CdZnS2 (P-4m2); PBEsol; crystallographic density Dx 4.592 g/cm3; avg. NN distance rNN 2.382 Å; unit cell dimension a 3.933 Å; c-axis length 5.656 Å; average of the 4 shortest interatomic distances from the Zn site 2.340 Å
delta-titanium nitride, under uniaxial strain of -1.2% in the [110] direction; PBEsol; crystallographic density Dx 5.566 g/cm3; avg. NN distance rNN 2.094 Å; min. Ti–1NN distance 2.094 Å; longest Ti–neighbour distance in the first coordination sphere 2.106 Å; avg. transverse strain εT 0.297 %; vs lab value: unstrained TiN (cubic, Fm-3m): density = 5.4 g/cm³ (293 K)
BaHI (P4/nmm); PBEsol; crystallographic density Dx 5.363 g/cm3; avg. NN distance rNN 2.936 Å; unit cell dimension a 4.668 Å; c-axis length 7.538 Å; average of the 4 shortest interatomic distances from the H site 2.673 Å; vs lab value: density = 4.8 g/cm³ (PbClF type, 298 K), a = 4.716, c = 7.752 Å (diffraction)
CaMg2SbAs (P-3m1), superlattice with 2/2 periodicity; PBEsol; crystallographic density Dx 3.735 g/cm3; avg. NN distance rNN 2.813 Å; unit cell dimension a 4.492 Å; c-axis length 14.52 Å; average distance between Sb and its 7 nearest neighbours 2.976 Å; average distance between As and its 7 nearest neighbours 2.876 Å
LiIS3 (P63); PBEsol; crystallographic density Dx 2.292 g/cm3; avg. NN distance rNN 2.394 Å; unit cell dimension a 6.702 Å; c-axis length 8.568 Å; average of the 3 shortest interatomic distances from the S site 2.280 Å
B2 MgLa; PBEsol; crystallographic density Dx 4.546 g/cm3; avg. NN distance rNN 3.383 Å; unit cell dimension a 3.906 Å; average of the 8 shortest interatomic distances from the La site 3.383 Å; vs lab value: a = 3.97 Å (diffraction)
YGa2 (P6/mmm); PBEsol; crystallographic density Dx 6.253 g/cm3; unit cell dimension a 4.162 Å; vs lab value: a = 4.217, c = 4.111 Å (AlB2 type)
AgAl3 (Cmmm); PBEsol; crystallographic density Dx 4.812 g/cm3; avg. NN distance rNN 2.827 Å; unit cell dimension a 5.654 Å; b-axis length 8.060 Å; c-axis length 2.859 Å; average of the 12 shortest interatomic distances from the Ag site 2.845 Å
InB2N3 (P3m1); PBEsol; crystallographic density Dx 5.684 g/cm3; avg. NN distance rNN 1.616 Å; unit cell dimension a 2.862 Å; c-axis length 7.349 Å; average of the 4 shortest interatomic distances from the B site 1.672 Å
TiO (P-6m2); r2SCAN; crystallographic density Dx 5.528 g/cm3; avg. NN distance rNN 2.146 Å; unit cell dimension a 2.804 Å; c-axis length 2.818 Å; average of the 6 shortest interatomic distances from the O site 2.146 Å; vs lab value: TiO (phase not stated): density = 4.9 g/cm³
Heusler HfNi2Al (Fm-3m); PBEsol; crystallographic density Dx 9.851 g/cm3; avg. NN distance rNN 2.605 Å; unit cell dimension a 6.016 Å; average of the 8 shortest interatomic distances from the Al site 2.605 Å; vs lab value: a = 6.081 Å (Cu2MnAl type)
AlInP2 (P-4m2); PBEsol; crystallographic density Dx 3.718 g/cm3; avg. NN distance rNN 2.420 Å; average distance between In and its 4 nearest neighbours 2.527 Å; average distance between Al and its 4 nearest neighbours 2.385 Å
Ga3N2Sb (I-4m2); PBEsol; crystallographic density Dx 6.133 g/cm3; avg. NN distance rNN 2.131 Å; unit cell dimension a 3.148 Å; c-axis length 19.61 Å; average of the 4 shortest interatomic distances from the N site 1.954 Å
half-Heusler titanium cobalt antimonide, -1.2% (001) biaxial strain; PBEsol; crystallographic density Dx 7.837 g/cm3; avg. NN distance rNN 2.506 Å; min. Co–1NN distance 2.506 Å; longest Co–neighbour distance in the first coordination sphere 2.506 Å; ε⊥ (normal to the (001) plane) 0.804 %
K2CuBr4 (P4/mmm); PBEsol; crystallographic density Dx 3.348 g/cm3; avg. NN distance rNN 2.680 Å; c-axis length 4.288 Å; average of the 4 shortest interatomic distances from the Cu site 2.408 Å
LaB6 (lanthanum hexaboride) (Pm-3m), under uniaxial strain of +3% in the [001] direction; PBEsol; crystallographic density Dx 4.675 g/cm3; avg. NN distance rNN 1.863 Å; min. La–1NN distance 3.039 Å; longest La–neighbour distance in the first coordination sphere 3.075 Å; avg. transverse strain εT -0.128 %; vs lab value: unstrained LaB6 (cubic, Pm-3m): density = 4.76 g/cm³ (298 K)
zinc blende ZnSe, +2.25% (001) biaxial strain; PBEsol; crystallographic density Dx 5.285 g/cm3; avg. NN distance rNN 2.453 Å; min. Se–1NN distance 2.453 Å; longest Se–neighbour distance in the first coordination sphere 2.453 Å; ε⊥ (normal to the (001) plane) -2.761 %; vs lab value: unstrained ZnSe (F-43m): density = 5.27 g/cm³ (300 K)
In2AlSb3 (Imm2); PBEsol; crystallographic density Dx 5.261 g/cm3; avg. NN distance rNN 2.720 Å; unit cell dimension a 4.529 Å; b-axis length 13.56 Å; c-axis length 6.391 Å; average of the 4 shortest interatomic distances from the Sb site 2.771 Å
chalcopyrite silver aluminium selenide; PBEsol; crystallographic density Dx 5.048 g/cm3; avg. NN distance rNN 2.455 Å; unit cell dimension a 5.908 Å; c-axis length 11.04 Å; average of the 4 shortest interatomic distances from the Se site 2.507 Å; vs lab value: density = 5.07 g/cm³ (chalcopyrite, X-ray), a = 5.968, c = 10.77 Å (chalcopyrite, 298 K)
AuPd2In (P-3m1); PBEsol; crystallographic density Dx 13.04 g/cm3; avg. NN distance rNN 2.740 Å; unit cell dimension a 2.994 Å; c-axis length 8.606 Å; average of the 12 shortest interatomic distances from the Pd site 2.877 Å
antifluorite sodium oxide, under uniaxial strain of -1% in the [001] direction; PBEsol; crystallographic density Dx 2.438 g/cm3; avg. NN distance rNN 2.393 Å; min. Na–1NN distance 2.393 Å; longest Na–neighbour distance in the first coordination sphere 2.393 Å; avg. transverse strain εT 0.157 %; vs lab value: unstrained Na2O (Fm-3m): density = 2.39 g/cm³ (298 K)
cubic rhenium trioxide, +1.2% (001) biaxial strain; PBEsol; crystallographic density Dx 7.234 g/cm3; avg. NN distance rNN 1.883 Å; min. Re–1NN distance 1.870 Å; longest Re–neighbour distance in the first coordination sphere 1.896 Å; ε⊥ (normal to the (001) plane) -0.196 %; vs lab value: unstrained ReO3 (cubic, Pm-3m): density = 7.424 g/cm³ (293 K, X-ray density)
Mg3PbSe4 (P-43m); PBEsol; crystallographic density Dx 4.256 g/cm3; avg. NN distance rNN 2.632 Å; unit cell dimension a 6.149 Å; average of the 4 shortest interatomic distances from the Pb site 2.895 Å
wurtzite MgSe (P63mc); PBEsol; crystallographic density Dx 3.280 g/cm3; avg. NN distance rNN 2.569 Å; unit cell dimension a 4.219 Å; c-axis length 6.782 Å; shortest Mg nearest-neighbor distance 2.569 Å; vs lab value: a = 4.145, c = 6.723 Å (hexagonal); MgSe (cubic): density = 4.2 g/cm³